Calculations on CsXeF₃ [P6₃/mmc, no. 194] with r²SCANh yield a computed minimum direct band gap of 2.56 eV, a mass per unit volume of 3.70 g cm⁻³ and an E_hull (compound itself excluded from the hull) of 133 meV atom⁻¹.
With r²SCAN+U, we obtain for Mn₂V₇O₁₁ (manganese vanadium oxide) [P-1, no. 2] a mass per unit volume of 5.27 g cm⁻³ and an E_hull (compound itself excluded from the hull) of 44 meV atom⁻¹.
With r2SCAN, we obtain for YCuS₂ (yttrium copper sulfide) [P2₁/c, no. 14] a modulus of elasticity in shear of 45 GPa and a modulus of elasticity of 116 GPa.
When AgBiS2 (matildite, P-3m1) is measured, the density is 6.9 g/cm³ (specific gravity of mineral). Calculations on AgBiS2 [I41/amd] with PBE yield a mass per unit volume of 6.90 g cm⁻³, an E_hull (compound itself excluded from the hull) of 55 meV atom⁻¹ and an atomisation energy per atom of 3.00 eV per atom.
Experiment gives LiBF4 (orthorhombic) a formation enthalpy of -1876 kJ/mol, or -3.241 eV/atom (298.15 K). Calculations on LiBF₄ [R-3, no. 148] with r²SCAN+rVV10 yield an enthalpy of formation of -3.1 eV per atom.
Calculations on SrCaFe₂O₄ (strontium calcium iron oxide) [I-42m, no. 121] with r²SCAN+U+rVV10 yield an enthalpy of formation of -2.3 eV per atom.
In the lab, AgCl (Fm-3m) shows a volume of 21.33 Å³/atom (diffraction). Calculations on rock-salt AgCl [Fm-3m] with HSE06 yield a V/N of 22 Å3/atom.
With r2SCAN, we obtain for Hf6NiAl2 [P-62m] a magnetic moment of 0.0 Bohr magnetons per atom.
Calculations on TcAs [Pnma] with r²SCAN+rVV10 yield a magnetic moment of 0.0 Bohr magnetons per atom.
With r²SCAN+rVV10, we obtain for Tl2SrSnTe4 [I-42m] a modulus of elasticity in shear of 5 GPa and a modulus of elasticity of 13 GPa.
With r²SCAN+U, we obtain for TlTiF₅ (thallium titanium fluoride) [I2₁2₁2₁, no. 24] a magnetic moment of 0.0 Bohr magnetons per atom.
Calculations on TiVF₈ (titanium vanadium fluoride) [P4/mmm, no. 123] with r²SCANh yield a V/N of 12 Å3/atom.
Calculations on Lu₅Pd₂Sb (lutetium palladium antimonide) [I4/mcm, no. 140] with r2SCAN yield an enthalpy of formation of -0.8 eV per atom.
With r2SCAN, we obtain for Nb5Au7 [P3m1] a V/N of 17 Å3/atom.
Calculations on Mo₅O₁₄Cl₂ [Pc, no. 7] with r²SCAN+rVV10 yield a modulus of elasticity in shear of 25 GPa and a modulus of elasticity of 57 GPa.
Calculations on K4NaAl5Te10 [I-4] with HSEsol yield a computed electronic band gap Eg with SOC included of 2.77 eV, a mass per unit volume of 3.81 g cm⁻³ and an E_hull (compound itself excluded from the hull) of 37 meV atom⁻¹.
With GW (G0W0@r²SCAN), we obtain for Cs₂Cd₃S₄ (cesium cadmium sulfide) [Ibam, no. 72] (start: r²SCAN) a computed bandgap of 3.5 eV.
Calculations on SrCaFe₂O₅ (strontium calcium iron oxide) [P4/mmm, no. 123] with r2SCAN yield a mass per unit volume of 4.85 g cm⁻³, an E_hull (compound itself excluded from the hull) of 2 meV atom⁻¹ and an atomisation energy per atom of 5.45 eV per atom.
With r2SCAN, we obtain for CsMn₂SbS [I4mm, no. 107] a maximum local magnetic moment of 4.00 Bohr magnetons, a volume magnetization μ0M of 0.00 T and an energy advantage of parallel spin alignment over the best alternative arrangement of -391 meV per magnetic atom.
With r²SCAN+U, we obtain for Na₃Fe₄O₈ (sodium iron oxide) [C2/m, no. 12] a mass per unit volume of 4.15 g cm⁻³ and an E_hull (compound itself excluded from the hull) of 31 meV atom⁻¹.
Calculations on CsTaBr₆ (cesium tantalum bromide) [F-43m, no. 216] with r²SCAN+rVV10 yield a magnetic moment of 0.0 Bohr magnetons per atom.
With r2SCAN, we obtain for Gd₃Pt₁₃Pb₂ intermetallic [Imm2, no. 44] a mass per unit volume of 17.13 g cm⁻³, an E_hull (compound itself excluded from the hull) of 9 meV atom⁻¹, an atomisation energy per atom of 5.84 eV per atom and a total DOS at the Fermi energy of 0.48 per eV per atom.
Experiment gives LiMnO2 (Pmmn) a formation enthalpy of -839.4 kJ/mol (powder, 300 K). Calculations on layered LiMnO₂ with r²SCAN+U+rVV10 yield an enthalpy of formation of -2.2 eV per atom.
With PBE, we obtain for Cs2TlCrCl6 [Fm-3m] a V/N of 32 Å3/atom.
With r²SCAN+D4, we obtain for LiCuGe3Te4 [P3m1] a V/N of 28 Å3/atom.
Calculations on KNi₂O₄ (potassium nickel oxide) [Pmmn, no. 59] with r²SCAN+rVV10 (remark: the magnetic order is undecided) yield a magnetic moment of 0.1 Bohr magnetons per atom.
Calculations on BaCdAsF [P4/nmm] with HSE06 yield an enthalpy of formation of -2.0 eV per atom.
Calculations on CuVF7 [Imma] with r²SCAN+U yield a computed minimum direct band gap of 1.06 eV.
With r2SCAN, we obtain for UAuBi₂ intermetallic [P4/nmm, no. 129] a mass per unit volume of 13.21 g cm⁻³, an E_hull (compound itself excluded from the hull) of -24 meV atom⁻¹, an atomisation energy per atom of 3.67 eV per atom and a total DOS at the Fermi energy of 0.47 per eV per atom.
With r2SCAN, we obtain for GdCu₂I₅ (gadolinium copper iodide) [C2/c, no. 15] a mass per unit volume of 5.44 g cm⁻³, an E_hull (compound itself excluded from the hull) of 28 meV atom⁻¹ and an atomisation energy per atom of 3.15 eV per atom.
With the free ion's multiplets, we obtain for Sm5Bi3 [P63/mcm] an effective paramagnetic moment μ_eff of the isolated f-electron ion at 300 K of 1.6 Bohr magnetons.
With HSEsol, we obtain for Mg₃TeSe₂ [R3m, no. 160] a V/N of 28 Å3/atom.